MoTi (space group Pm-3m, cubic) by DFT-PBE => N(E) within ~0.2 eV of E_F 1.792 states/eV per atom, ΔE relative to Cmmm 48.03 meV per atom
NiMnP (space group P-62m, hexagonal) by DFT-PBEsol => N(E) within ~0.2 eV of E_F 0.611 states/eV per atom, spin polarisation of the electronic states near the Fermi level -64.48 %, maximum local spin moment 2.263 μB
GaIn2BaNaP4 (space group P-42m, tetragonal), -1.5% axial strain in the [001] direction by DFT-r2SCAN (remark: doubtful) => N(E) within ~0.2 eV of E_F 0.026 states/eV per atom
SnGe3 (space group P3m1), +3% shear strain between [1-100] and [0001] by DFT-r2SCAN => N(E) within ~0.2 eV of E_F 0.051 states/eV per atom
PtTi3Si4 (space group Pm, monoclinic), -4.5% axial strain in the [001] direction by RPBE => N(E) within ~0.2 eV of E_F 0.640 states/eV per atom
L10 ZnPd (space group P4/mmm, tetragonal), +1.6% axial strain in the [001] direction by rVV10 => N(E) within ~0.2 eV of E_F 0.223 states/eV per atom, average Fermi velocity 11.19 10⁵ m/s, ΔE vs. the undeformed cell 0.758 meV per atom, axial stress under uniaxial loading (tensile positive) 1.180 GPa
NbHfC2 (space group P4/mmm, tetragonal), ε_biax = -1.6% in the (100) plane by DFT-PBE => N(E) within ~0.2 eV of E_F 0.299 states/eV per atom, average Fermi velocity 7.109 10⁵ m/s, ΔE vs. the undeformed cell 11.77 meV per atom, mean in-plane stress (negative in compression) -9.904 GPa
ReMoB2 (space group I4_1md, tetragonal) by LAK => N(E) within ~0.2 eV of E_F 0.537 states/eV per atom
ThCr2Si2-type LaCo2P2 (space group I4/mmm) by DFT-PBEsol => N(E) within ~0.2 eV of E_F 0.741 states/eV per atom, spin polarisation of the electronic states near the Fermi level 35.84 %, maximum local spin moment 0.391 μB, Drude ħω_p (rms average over x, y and z) 3.862 eV, ħω_p,ab 3.850 eV, c-axis Drude plasma frequency 3.885 eV [experiment: ordered moment 0.44 μB (for Co, by neutron diffraction, on a polycrystal)]
AuFe2Mn (space group Pmm2, orthorhombic) by LDA (VWN) (remark: not the ground state) => N(E) within ~0.2 eV of E_F 1.046 states/eV per atom, average Fermi velocity 2.400 10⁵ m/s, spin polarisation of the electronic states near the Fermi level -35.54 %, maximum local spin moment 3.221 μB
Ga3AsSb2 (space group P3m1, trigonal) by DFT-PBEsol (remark: doubtful) => N(E) within ~0.2 eV of E_F 0.034 states/eV per atom
LaCu5 (space group P6/mmm), on the lattice of LaPd5 by DFT-PBE (remark: doubtful) => N(E) within ~0.2 eV of E_F 0.636 states/eV per atom
Co2B (space group I4/mcm, tetragonal), ε_biax = +3% in the (001) plane by DFT-PBE => N(E) within ~0.2 eV of E_F 1.315 states/eV per atom, spin polarisation of the electronic states near the Fermi level -58.53 %, maximum local spin moment 1.100 μB, mean in-plane stress (negative in compression) 10.21 GPa [experiment: unstrained Co2B (tetragonal CuAl2-type, I4/mcm): ordered moment 0.8 μB (for Co)]
Cr3VSi4 (space group R3, rhombohedral), ε_biax = +2.4% in the (0001) plane by DFT-r2SCAN => N(E) within ~0.2 eV of E_F 0.851 states/eV per atom
PdBi (space group P6_3/mmc, hexagonal) by DFT-PBEsol => N(E) within ~0.2 eV of E_F 0.490 states/eV per atom, average Fermi velocity 8.263 10⁵ m/s
Si4GeC3 (space group Cm, monoclinic) by PBEsol+D3(BJ) => N(E) within ~0.2 eV of E_F 0.142 states/eV per atom